Simulation summary

barium strontium iridium oxide Ba3SrIr2O9 (P-3m1, no. 164) | DFT (r2SCAN) | net magnetic moment μ: 0.27 μ_B/atom
BeAl2SiN4 (I-42m) | DFT (r2SCAN) | lattice parameter a: 4.220 Å | lattice parameter c: 8.446 Å
BaPt2GeBi (P21/m), (010) surface, 7.0 Å film | hybrid DFT (HSE06) (remark: doubtful: it includes the strain energy of another functional's geometry) | specific surface energy: 0.68 J m-2
tantalum molybdenum tin sulfide TaMo2SnS8 (P-6m2, no. 187), neutral missing molybdenum atom (v_Mo), relative to the pure elements, supercell of 36 atoms | PET-OMAD-S (machine-learned potential) (remark: doubtful: it includes the strain energy of another functional's geometry) | formation enthalpy: 6.00 eV
RuRh2Pt6 (C2/m), neutral Pt vacancy (next to 6 Pt, 5 Rh and 1 Ru), 36-atom cell | hybrid DFT (HSE06) | density of states N(E) averaged over approximately EF ± 0.4 eV: 0.976 states/eV per atom
SnTeS4, sheet | rMS-RPBEl | EA: 4.86 eV
In2Al2Ga2Te5Se (Cm, no. 8) | MS-B86bl | conduction-band effective mass: 0.21 m0
Hf3Ti4N7 (R3m) | TM | density of states N(E) averaged over approximately EF ± 0.4 eV: 0.383 states/eV per atom
iron cobalt boride FeCo2B, (010) film, ~10 Å thick | HSEsol | net magnetic moment μ: 1.54 μ_B/atom
chalcopyrite cadmium germanium phosphide (I-42d, no. 122) | MS2 | heat of formation: -0.07 eV/atom; vs lab value: formation enthalpy -97.2 kJ/mol
titanium nickel oxide TiNiO3 (R3c, no. 161) | DFT (r2SCAN) (remark: not the ground state) | theoretical density: 5.125 g/cc | mean distance to the closest neighbouring atom: 1.896 Å | lattice parameter a: 5.011 Å | lattice parameter c: 13.81 Å | average distance between Ti and its 6 nearest neighbours: 1.995 Å; vs lab value: TiNiO3 (hexagonal, R-3): density 5 g/cm³ (298 K); TiNiO3 (R3c): a = 5.021, c = 13.84 Å (film, high-resolution X-ray diffraction)
Hf3ZrMn4Rh4Ge4 (P-43m) | DFT (PBEsol) | heat of formation: -0.51 eV/atom
intermetallic La3Pd(110) surface (Cmcm, no. 63), 11.0 Å thin film | DFT (r2SCAN) | workfunction: 2.66 eV
SrInAlGe2 (P3m1) | PBEsol+D3 (remark: doubtful: it includes the strain energy of another functional's geometry) | heat of formation: -0.36 eV/atom
dysprosium oxyfluoride(0001) surface (R-3m, no. 166), 6.3 Å thin film | DFT (r2SCAN) | EA: 4.34 eV
tantalum tungsten molybdenum oxide Ta2WMoO11 (R3m, no. 160), niobium-for-tantalum substitution (Nb_Ta) (site 2 of 2), 1 of 4 replaced | mBEEF (remark: doubtful: it includes the strain energy of another functional's geometry) | substitutional energy: 0.47 eV
K2PdS2 (Immm), (100) surface, 7.2 Å film | MACE-MPA-0 (machine-learned potential) | specific surface energy: 0.63 J m-2
Mg5HfAu6 (P-1), neutral Hf-on-Mg antisite (site 1 of 3), 24-atom cell | DFT (r2SCAN) | density of states N(E) averaged over approximately EF ± 0.4 eV: 0.391 states/eV per atom
intermetallic TiTa2Nb3Ru6 (I4mm, no. 107), neutral titanium on the niobium site (Ti_Nb) (next to 1 Nb, 8 Ru, 1 Ta and 4 Ti), relative to the pure elements, supercell of 24 atoms | DFT (r2SCAN) | formation enthalpy: -1.16 eV
GaB4As5(100) surface (Imm2, no. 44), 3.5 Å thin film | WC | theoretical lowest direct band-gap energy E_dir: 1.519 eV
minium (lead(II,IV) oxide), phosphorus-for-lead substitution (P_Pb) (3-fold site), 1 of 12 replaced | DFT (PBEsol) | substitutional energy: -0.85 eV
tantalum manganese germanide Ta2Mn3Ge (R-3m, no. 166), hafnium-for-tantalum substitution (Hf_Ta), 1 of 8 replaced | DFT (r2SCAN) | lattice parameter a: 4.948 Å | lattice parameter c: 12.00 Å | average of the 16 shortest interatomic distances from the doping site: 2.940 Å | volume change per atom: 1.671 %
lead tin mercury sulfide Pb2Sn2HgS5 (Cm, no. 8), (010) surface, 6.2 Å thin film | hybrid DFT (HSE06) | theoretical bandgap: 1.25 eV
K2MgGeSe4, (100) film, ~12 Å thick, indexed on the ordered crystal's axes | HSEsol | theoretical lowest direct band-gap energy E_dir: 3.034 eV
intermetallic Pd2Ni(001) surface (Immm, no. 71), 12.2 Å thin film | HISS | workfunction: 4.17 eV
intermetallic IrNiSn4(101) surface (P4/mmm, no. 123), 7.2 Å thin film | vdW-DF-C09 (remark: doubtful) | density of states N(E) averaged over approximately EF ± 0.2 eV: 0.400 states/eV per atom
Zn4SSe3 (Cm), neutral S-on-Se antisite (site 2 of 3), 32-atom cell | hybrid DFT (HSE06) | theoretical largest gap near EF: 2.487 eV | theoretical ε(lowest unoccupied) − ε(highest occupied): 2.487 eV
ordered RbSbS0.5Se1.5 (P1, no. 1), iodine-for-selenium substitution (I_Se) (site 1 of 3), 1 of 12 replaced | hybrid DFT (HSE06) | substitutional energy: 0.28 eV
B3PAsSb(010) surface (Cm, no. 8), 3.4 Å thin film | HISS+SOC | theoretical lowest direct band-gap energy E_dir: 2.770 eV
chromium gallium carbide MAX phase (P6_3/mmc, no. 194), cobalt-for-gallium substitution (Co_Ga), 1 of 8 replaced | DFT (PBEsol) | lattice parameter a: 2.815 Å | lattice parameter c: 12.43 Å | average of the 12 shortest interatomic distances from the doping site: 2.706 Å | volume change per atom: -0.774 %
intermetallic MoCr(311) surface (Fd-3m, no. 227), 5.4 Å thin film | WC (remark: doubtful: it includes the strain energy of another functional's geometry) | specific surface energy: 3.67 J m-2
Cs2AgAuCl2Br4(100) surface (I4/mmm, no. 139), 3.8 Å thin film | HSEsol | theoretical lowest direct band-gap energy E_dir: 2.153 eV